monoclinic NiP2O6 (nickel(II) metaphosphate) (space group No. 12); PBEsol (remark: doubtful); mean atomic volume: 12.3 Å3/atom
tetragonal TaNaCs2Te4 (space group No. 121); r²SCAN; ρ: 4.793 g cm⁻³; mean nearest-neighbour distance: 2.994 angstrom; unit cell dimension a: 9.303 angstrom; lattice parameter c: 7.848 angstrom; average Te nearest-neighbor distance: 2.625 angstrom
orthorhombic Zr3SeS (space group No. 63); r²SCAN+D3(BJ); ρ: 6.291 g cm⁻³; mean nearest-neighbour distance: 2.661 angstrom; unit cell dimension a: 5.063 angstrom; unit-cell edge length b: 15.83 angstrom; lattice parameter c: 5.068 angstrom; Se–neighbour distance averaged over the 5 closest atoms: 2.731 angstrom
MgLa2TiO6 (space group C2/m), +1.2% uniaxial strain along [001]; HISS; computed minimum direct energy gap: 5.721 eV
hexagonal SnTi3; HSE06; softest optical mode frequency at q = 0 (negative if unstable): 97.75 cm⁻¹
hexagonal CuAgBa2As2 (space group No. 187); MACE-MPA-0 (machine-learned potential) (remark: without LO-TO splitting); maximum zone-center phonon frequency (no LO-TO splitting): 177 cm⁻¹
ZnTe (zinc telluride), -1% biaxial strain in the (001) plane; mBEEF; computed minimum direct energy gap: 1.663 eV; vs experiment: unstrained ZnTe (cubic, F-43m): band gap = 2.25 eV (300 K)
cubic Pt3Co (space group No. 221); r²SCAN; mean atomic volume: 14.5 Å3/atom; vs experiment: volume = 14.06 Å³/atom (diffraction)
LaPdIrGe2 (space group I-4m2); PBEsol; resistivity ρ at 300 K: 67.9 μΩ·cm
monoclinic BeCd2MgTe4 (space group No. 6); PET-MAD-S 1.6 (machine-learned potential); VRH shear modulus G: 15.95 GPa; VRH Young's modulus: 42.30 GPa; Poisson's ratio (Hill): 0.326; v_L (polycrystal): 3.483 km/s; polycrystalline transverse sound velocity: 1.771 km/s; Debye temperature derived from elastic moduli: 187.4 K
trigonal SnCsSb (space group No. 156); HSE06; computed energy band gap: 0.43 eV
tetragonal NiNbTi (space group No. 107); PBEsol; mean atomic volume: 14.8 Å3/atom
TiSiO4 (space group Cmmm), +4.5% shear strain between [010] and [001]; r²SCAN; mean nearest-neighbour distance: 1.809 angstrom; minimum first-shell distance around O: 1.779 angstrom; longest O–neighbour distance in the first coordination sphere: 1.997 angstrom
tetragonal In3AuSb2Te2 (space group No. 115), on the lattice of AgIn3Sb2Te2; r²SCAN; mean nearest-neighbour distance: 2.806 angstrom; avg. NN distance at the Au site (4 neighbors): 2.754 angstrom
orthorhombic Ta2HfC2 (space group No. 71); PET-OMAD-S (machine-learned potential); enthalpy of formation: -0.77 eV/atom
rhombohedral Sn2MgCaO6 (space group No. 146); PBEsol; average high-frequency dielectric constant: 3.977; long-wavelength refractive index n_∞ averaged over polarisation directions: 1.994; optical anisotropy Δn (n_e − n_o): -0.112